Si3Sn in R3m was studied in PBEsol, where its lowest ω_opt(Γ) (< 0 if imaginary) equals 73.16 cm-1.

HfO4Ti in F-43m was studied in PBEsol, where its static εr equals 4.9. As measured, HfO4Ti (alloy, Pbcn) has a static permittivity of 33 (293 K, dielectric measurement at 1 kHz).

Within GFN1-xTB (tight binding), AlAsInP in R3m (ε_biax = +1% in the (0001) plane) (remark: without LO-TO splitting) is found to have a highest-frequency Γ mode without LO–TO splitting of 367 cm-1.

C5Hf2Ta3 in R-3m was studied in PBE, where its density of electronic states g(E) within roughly 0.2 eV on either side of the Fermi level equals 0.261 states/eV per atom.